Calculated properties

We ran MS2 on ordered Sn₁.₅Si₁.₅Pb (P3m1, No. 156) and found that its ΔE_f is 0.38 eV per atom. When half-Heusler VCoGe is calculated with rMS-RPBEl, the CBM effective mass is 0.44 m₀. We ran r2SCAN on Fe5CoNi6 (Immm) and found that its ΔE_f is -0.11 eV per atom. When In3GaAl4SbAs7 (Pm) (+3.6% biaxial strain in the (100) plane, other dimensions held) is calculated with HSE06, the ⟨d_NN⟩ is 2.564 angstrom, the shortest As–neighbor distance in the first coordination shell is 2.483 angstrom and the distance from arsenic to the furthest atom in its first coordination sphere is 2.694 angstrom. When Sr₄Hf₃RuO₁₂ (P4/mmm, No. 123) is calculated with SevenNet-0 (machine-learned potential), the average volume per atom is 13.8 A^3/atom. When NaTlBr2Cl2 (Cm) is calculated with r2SCAN+D3(BJ), the computed E_g^dir is 1.987 eV. When LuAuP₂ (P4/nmm, No. 129) is calculated with HSE06, the ΔE_f is -0.69 eV per atom. We ran PBEsol on Cu4ZnCdSi2S4Se4 (P1) (+1% uniaxial strain along [010]) and found that its average volume per atom is 19.8 A^3/atom. When rocksalt TaC ((111) plane strained biaxially by -1.2%) is calculated with rev-vdW-DF2, the density of states within about 0.2 eV of the Fermi energy is 0.298 states/eV per atom, the Fermi-surface average of v_F is 9.949 10⁵ m/s, the elastic strain energy is 6.694 meV atom⁻¹ and the direction-averaged in-plane stress σ_ip (positive for tension) is -8.261 GPa. We ran r2SCAN on ordered Ca₂AlGeAs₀.₅P₀.₅ (Pm, No. 6) (same cell size and shape as Sr₄Al₂Ge₂AsP) and found that its ⟨d_NN⟩ is 2.639 angstrom and its d_avg (Ca site to first-shell neighbours) is 3.292 angstrom. When Li₂HPS₄ (P1, No. 1) is calculated with r2SCAN, the m_h* (harmonic average over directions) is 1.453 m₀. We ran HSE06 on ordered Si₀.₃₇₅Ge₀.₆₂₅ (R3m, No. 160) and found that its computed E_g^dir is 1.266 eV. When LiYO₂ (P4/nmm, No. 129) is calculated with HSE06, the average volume per atom is 12.3 A^3/atom. When LiYO2 (P21/c) is measured, the volume is 12.87 Å³/atom (diffraction). We ran rev-vdW-DF2 on ordered TiSe₁.₅Te₀.₅ (P-6m2, No. 187) (uniaxial strain ε = +1.2% along [0001]) and found that its density of states within about 0.4 eV of the Fermi energy is 0.676 states/eV per atom, its elastic strain energy is 0.224 meV atom⁻¹ and its uniaxial stress (tension positive) is 0.417 GPa. We ran HISS on V6SnSb (Pm-3) and found that its compression modulus is 205 GPa. When Ba₂RuHgN (P4/mmm, No. 123) is calculated with HSE06, the min. optical phonon freq. at Γ (imag. as negative) is 21.39 cm^-1. We ran CAM-B3LYP on wurtzite-derived beta-CuGaO₂ (uniaxial strain ε = -1.6% along [001]) and found that its computed E_g^dir is 4.487 eV and its median optical transition energy is 11.85 eV. Experimentally, CuGaO2 (Pna21) has an optical gap of 1.47 eV (at an unstated temperature, by diffuse reflectance, on a powder). We ran PET-OMAD-S (machine-learned potential) on Ga4Al3N4As3 (R3m) (remark: without LO-TO splitting) and found that its top zone-centre optical mode is 687 cm^-1. We ran GFN1-xTB (tight binding) on GaAl3P2As2 (C2) and found that its average volume per atom is 21.8 A^3/atom. When TiSn₂S₆ (R-3, No. 148) is calculated with rVV10, the density of states within about 0.2 eV of the Fermi energy is 0.208 states/eV per atom, the G_VRH is 18.62 GPa, the aggregate Young's modulus Y (VRH) is 47.87 GPa, the C11 is 107.5 GPa, the C12 is 36.10 GPa and the C13 is 19.83 GPa. We ran HSE06+D3 on LuClAt₂ (R3m, No. 160) and found that its density is 7.270 g/cm3, its ⟨d_NN⟩ is 3.034 angstrom, its cell parameter a is 4.591 angstrom, its unit-cell edge length c is 23.66 angstrom and its mean distance d_avg of the 3 nearest atoms from the Lu site is 2.651 angstrom. When ordered ScNbFeSi₀.₅Ge₁.₅ (Cm, No. 8) ((100)-plane biaxial strain: +1.5%, cell clamped out of plane) is calculated with HSE06, the density of states within about 0.2 eV of the Fermi energy is 0.440 states/eV per atom, the elastic strain energy is 7.485 meV atom⁻¹ and the direction-averaged in-plane stress σ_ip (positive for tension) is 4.936 GPa. When Ca₄BiTe₂Br (Cccm, No. 66) is calculated with HSE06, the ΔE_f is -1.63 eV per atom. When OsO4 (I-42m) is calculated with HSE06+D3, the computed band gap E_g is 4.60 eV.